With PET-OMat-S (machine-learned potential), we obtain for GeBiGaTe4 (I-4m2) a lowest optical phonon at the zone centre (negative if imaginary) of -107.2 cm⁻¹. Calculations on Hf3Si3N8 (Pm) with PET-MAD-S 1.6 (machine-learned potential) yield a shear modulus (Hill average) of 32.62 GPa, a Young's modulus (Hill average) of 91.96 GPa, a Poisson's ratio (Hill average) of 0.410, a longitudinal speed of sound in a polycrystal of 5.732 km/s, a transverse speed of sound in a polycrystal of 2.242 km/s and an elastic Debye temperature of 318.7 K. With PBE, we obtain for Ag2NiSn (P4/nmm) (remark: doubtful: it includes the strain energy of another functional's geometry) an energy of formation of 0.00 eV per atom. With SevenNet-0 (machine-learned potential), we obtain for PbFCl-type SrFCl a volume of 20.4 Å³ per atom. In experiments on SrFCl (P4/nmm), the volume is 19.74 Å³/atom (diffraction). With PBE, we obtain for BaHfH6 (R-3m) an energy of formation of -0.18 eV per atom. Calculations on orthorhombic tridymite (silicon dioxide) (C222_1) with SevenNet-0+D3(BJ) (machine-learned potential) yield a volume of 14.6 Å³ per atom. As measured, it has a volume of 15.08 Å³/atom (diffraction). With PBE, we obtain for HfSnS4 (Imma) a volume of 24.2 Å³ per atom. With LDA, we obtain for BaCo2AsPO8 (R3) (biaxial ε∥ = -2%, (0001) plane) a net moment of 0.46 μB per atom. Calculations on Lu2GaScO6 (P-6m2) (uniaxial strain ε = +1.5% along [1-100]) with LDA yield a volume of 12.2 Å³ per atom. Calculations on TaW2MoTe8 (Pmm2) with PET-OMat-S (machine-learned potential) (remark: doubtful: it includes the strain energy of another functional's geometry) yield an energy of formation of -0.19 eV per atom. Calculations on wurtzite cadmium(II) sulfide (P6_3mc) with PW91 yield a computed band gap of 1.18 eV. As measured, it has a band gap of 2.45 eV (wurtzite). With LDA, we obtain for LiSbSe2 (Cmme) (remark: doubtful: it includes the strain energy of another functional's geometry) an energy relative to the I41/amd order of 13.98 meV/atom. Calculations on TaNb2B2 (P4/mbm) (+3% biaxial strain in the (001) plane) with r2SCAN yield a lattice constant a of 6.380 Å, a lattice constant c of 3.248 Å, a density of 9.754 g/cm³, a mean distance to the nearest neighbour of 2.278 Å, a shortest distance from Ta to its first shell of neighbours of 2.602 Å and a longest distance from Ta to its first shell of neighbours of 2.856 Å. With PBEsol, we obtain for CsZr2P2 (I4/mmm) a density of states within about 0.2 eV of the Fermi level of 0.518 states/eV per atom. Calculations on Zr3VN4 (Pm-3m) (biaxial ε∥ = -0.5%, (001) plane) with PBEsol yield a density of states within about 0.4 eV of the Fermi level of 0.304 states/eV per atom and a largest spin moment on one atom of 1.805 μB. With PBE, we obtain for a sheet of SnMgO2 (remark: doubtful) an electron affinity of 1.26 eV. With PBEsol, we obtain for hexagonal diamond Si (P63/mmc) a volume of 20.1 Å³ per atom. Measurements on Si (Fd-3m) find a volume of 20.02 Å³/atom (diffraction). Calculations on Na3LiO2 (Pn-3m) with r2SCAN yield a volume of 12.6 Å³ per atom. With LDA, we obtain for HfZr2N3 (Immm) (remark: doubtful: it includes the strain energy of another functional's geometry) an energy of formation of -2.20 eV per atom. Calculations on CaAl2HfO6 (R32) with PBE0@PBE yield a computed smallest direct gap of 6.348 eV. With CHGNet 0.3.0 (machine-learned potential), we obtain for Ca2AuAs (Fm-3m) (-3% biaxial strain in the (110) plane) a lowest optical phonon at the zone centre (negative if imaginary) of 17.81 cm⁻¹. With PBE+D3(BJ), we obtain for WPtS4 (P-6m2) (biaxial ε∥ = -2%, (0001) plane) a strain normal to the (0001) plane of 1.324 %. With PET-MAD-S 1.6 (machine-learned potential), we obtain for WMoAgAl5 (P4/mmm) a lowest optical phonon at the zone centre (negative if imaginary) of 87.16 cm⁻¹. With PBE+U, we obtain for NaBaTiBiO6 (F-43m) (at 12 GPa) a mean electron mass of 0.37 electron masses. Calculations on rock-salt HfC (Fm-3m) with PBEsol yield a bulk modulus of 255 GPa. Experimentally, HfC (Fm-3m) has a bulk modulus of 241 GPa (298 K). Calculations on h-BN (P63/mmc) (-0.8% uniaxial strain along [11-20]) with rev-vdW-DF2 yield a volume of 8.9 Å³ per atom. In experiments on unstrained BN (P63/mmc), the volume is 9.04 Å³/atom (diffraction). With PBEsol, we obtain for cubic CsGeI3 (Pm-3m) a volume of 39.8 Å³ per atom. Experiment gives CsGeI3 (R3m) a volume of 42.79 Å³/atom (293 K, diffraction). Calculations on cementite-type tricobalt carbide with LDA (remark: doubtful: it includes the strain energy of another functional's geometry) yield an energy of formation of 0.02 eV per atom. Measurements on it find a formation enthalpy of 3.95 kcal/mol (298 K). Calculations on CdTe (cadmium(II) telluride) (P6_3/mmc) with MACE-MPA-0 (machine-learned potential) yield an energy of formation of -0.29 eV per atom. As measured, CdTe (zincblende, F-43m) has a formation enthalpy of -22.1 kcal/mol. Calculations on PbSnOCl2 (Pmmn) with PBEsol yield a mean electron mass of 0.35 electron masses. Calculations on NaMg4LaP4 (P2/m) with r2SCAN yield a mean electron mass of 0.47 electron masses. With r2SCAN, we obtain for a two-dimensional crystal of TlI (thallous iodide) (isotropic in-plane strain of +1%) an ionization potential of 5.57 eV.